Crystal & Method & Mean electron mass [m_e] & lab value \\
\hline
2H-zinc sulphide & mBJ & 0.27 & electron mass = 0.28 m_e (experimental value quoted from Madelung's 1992 compilation) \\